Simulation summary

At the r²SCAN level, IrTe2 (C2/m) shows a bulk elastic modulus of 95 GPa. Measurements on IrTe2 (P-3m1) find a bulk modulus of 126 GPa.

According to r²SCAN, MnPt₆Zr (#123) has a bulk elastic modulus of 231 GPa.

According to r2SCAN+rVV10, TaW (Cmmm) has a bulk elastic modulus of 261 GPa.

At the r²SCAN level, GaSiTi (#63) shows a bulk elastic modulus of 126 GPa.

At the r²SCAN level, tricalcium aluminate (Ca₃Al₂O₆) (#148) shows a bulk elastic modulus of 113 GPa.

At the r2SCAN+U level, olivine lithium nickel phosphate shows a bulk elastic modulus of 111 GPa. When LiNiPO4 (Pnma) is measured, the bulk modulus is 94 GPa (powder, synchrotron XRD in a diamond anvil cell to 39.7 GPa).

According to r²SCAN, SrRh5P2 (Immm) has a bulk elastic modulus of 166 GPa.

According to r²SCAN, EuGd₂Te₄ (#10) has a bulk elastic modulus of 32 GPa.

At the r2SCAN+rVV10 level, I₂OPa (#160) shows a bulk elastic modulus of 44 GPa.

According to r²SCAN, Co (Fm-3m) has a bulk elastic modulus of 212 GPa. In the lab, Co (Fm-3m) shows a bulk modulus of 182 GPa (300 K).

According to r2SCAN+rVV10, Nb3S2 (Pnma) has a bulk elastic modulus of 177 GPa.

At the r²SCAN level, β-La2WO6 (P212121) shows a bulk elastic modulus of 130 GPa.

At the r²SCAN level, Sc3PbS (Cmcm) shows a bulk elastic modulus of 81 GPa.

According to r²SCAN, CoRu2S4 (R3m) has a bulk elastic modulus of 112 GPa.

At the r²SCAN level, monoclinic Cu2SiS3 (Cc) shows a bulk elastic modulus of 89 GPa.

At the r2SCAN+rVV10 level, Bi₂Sr₂Te₅ (#164) shows a bulk elastic modulus of 32 GPa.

According to r²SCAN, C₄Ce₃Co (#2) has a bulk elastic modulus of 87 GPa.

According to r²SCAN, PrPtIn (P-62m) has a bulk elastic modulus of 99 GPa.

At the r2SCAN+rVV10 level, Ta₂Te₉ (#2) shows a bulk elastic modulus of 19 GPa.

According to r²SCAN, CoFe₃ (#123) has a bulk elastic modulus of 199 GPa.

At the r²SCAN level, Pd4Al (I4/m) shows a bulk elastic modulus of 183 GPa.

At the r2SCAN+rVV10 level, S₂SeZr (#11) shows a bulk elastic modulus of 39 GPa.

According to r²SCAN, AlCa₂FeO₃P (#129) has a bulk elastic modulus of 109 GPa.

At the r²SCAN level, yttrium iridate (Y₂Ir₂O₇) (#227) shows a bulk elastic modulus of 218 GPa.